{"formula": "Sc5HfN6", "sg": "C2/m", "case": "(010) surface, 9.5 Å film", "xc": "HSE06", "DOS near EF (about ±0.2 eV) [states/eV per atom]": 0.188}
{"formula": "trigonal GdLa₂O₃ (101̄0) surface", "sg": "P3̄m1", "case": "12.2 Å thick layer", "xc": "HSE06", "calculated electronic band gap [eV]": 0.00}
{"formula": "tetragonal Sr₄BiTe₂Br (100) surface", "sg": "I4/mmm", "case": "6.6 Å thick layer", "xc": "HSE06", "calculated electronic band gap [eV]": 2.00}
{"formula": "tetragonal Nb₂Si (100) surface", "sg": "I4/mcm", "case": "6.1 Å thick layer", "xc": "MVS", "electron work function [eV]": 3.49}
{"formula": "orthorhombic MgZn₂O₃", "sg": "Amm2", "case": "Sn(Zn) center (site 3 of 4), 1 in every 8 substituted", "xc": "SOGGA11-X", "calculated largest energy gap near the Fermi level [eV]": 3.230, "calculated energy gap between occupied and unoccupied states [eV]": 3.230, "experimental value": "MgZn2O3 (alloy, P63mc): band gap 3.99 eV (film, optical transmission)"}
{"formula": "orthorhombic MgNi₂As (010) surface", "sg": "Cmcm", "case": "4.8 Å thick layer", "xc": "mTASK", "DOS near EF (about ±0.2 eV) [states/eV per atom]": 0.440}
{"formula": "Y2CS", "sg": "R-3m", "case": "N substituting for C, 1 in 7", "xc": "SevenNet-l3i5+D3(BJ) (machine-learned potential)", "ΔE_sub [eV]": -2.80}
{"formula": "orthorhombic KCNS (010) surface", "case": "16.4 Å thick layer", "xc": "PBEsol", "calculated electronic band gap [eV]": 4.02}
{"formula": "cubic NbMnFeAl (110) surface", "sg": "F4̄3m", "case": "8.3 Å thick layer", "xc": "LDA", "electron work function [eV]": 4.82}
{"formula": "trigonal In₄Ga₂AsSb₅", "sg": "P3m1", "case": "Hg(In) center (site 2 of 4), 1 in every 12 substituted", "xc": "HSE06", "calculated energy gap between occupied and unoccupied states [eV]": 0.000}
{"formula": "pyrochlore Y₂V₂O₇", "xc": "MS0", "spin polarization around the Fermi energy [%]": 100, "highest spin magnetic moment among all atomic sites [μB]": 1.008}
{"formula": "tetragonal Cr₅Al (110) surface", "sg": "P4/mmm", "case": "4.1 Å thick layer", "xc": "PBEsol", "calculated electronic band gap [eV]": 0.00}
{"formula": "orthorhombic SrCaAuAl (110) surface", "sg": "Amm2", "case": "6.2 Å thick layer", "xc": "r2SCAN+D3(BJ)+SOC", "remark": "doubtful: it includes the strain energy of another functional's geometry", "specific surface energy [J/m^2]": 0.78}
{"formula": "orthorhombic CaAgGe₂ (110) surface", "sg": "Pnma", "case": "9.2 Å thick layer", "xc": "r2SCAN", "specific surface energy [J/m^2]": 0.86}
{"formula": "InWO4F", "sg": "C2/m", "case": "P substituting for O (site 1 of 3), 1 in 16", "xc": "r2SCAN+D3(BJ)", "total spin moment ms of the cell [μB]": 1, "highest spin magnetic moment among all atomic sites [μB]": 0.460}
{"formula": "Fe2Si", "sg": "P-3m1", "case": "Ir substituting for Fe (next to 2 Fe and 6 Si), 1 in 24", "xc": "PET-OMat-S (machine-learned potential)", "ΔE_sub [eV]": 0.04}
{"formula": "sodalite-type C4A3", "case": "In(Ca) center, 1 in every 8 substituted", "xc": "HSE06", "calculated largest energy gap near the Fermi level [eV]": 2.927, "calculated energy gap between occupied and unoccupied states [eV]": 1.297, "total spin moment ms of the cell [μB]": 1, "highest spin magnetic moment among all atomic sites [μB]": 0.334}
{"formula": "tetragonal SrCaTi₂O₆ (100) surface", "sg": "I4̄2m", "case": "10.8 Å thick layer", "xc": "vdW-DF2", "ionization energy [eV]": 6.42}
{"formula": "Hg2Zn2STe3", "sg": "Cm", "xc": "SevenNet-l3i5 (machine-learned potential)", "remark": "without LO-TO splitting", "ω_max(Γ) [cm^-1]": 248}
{"formula": "monoclinic Ti₄TaRu", "sg": "C2/m", "case": "Hf(Ti) center (next to 1 Ru), 1 in every 24 substituted", "xc": "MS-PBEl", "DOS near EF (about ±0.4 eV) [states/eV per atom]": 1.123}
{"formula": "hexagonal dilithium peroxide", "sg": "P6₃/mmc", "case": "Cu(Li) center (site 2 of 2), 6.25% Cu-doped", "xc": "r2SCAN", "lattice parameter a [Å]": 3.161, "lattice constant c [Å]": 8.320, "⟨dNN⟩ (dopant site, 6-fold coordination) [Å]": 2.016, "volume change per atom [%]": 7.414}
{"formula": "tetragonal Zr₂Ni₂Li", "sg": "P4/mbm", "xc": "r2SCAN", "V/N [Å^3/atom]": 16.6}
{"formula": "rhombohedral Hf₂CSn", "sg": "R3̄m", "case": "V(C)× center, supercell size: 28 atoms", "xc": "r2SCAN", "mean outward displacement of first-shell atoms from the defect site [Å]": 0.025, "maximum displacement of a host atom from its unrelaxed position [Å]": 0.031}
{"formula": "AlB2-type titanium diboride", "sg": "P6/mmm", "xc": "vdW-DF-cx", "DOS near EF (about ±0.4 eV) [states/eV per atom]": 0.140}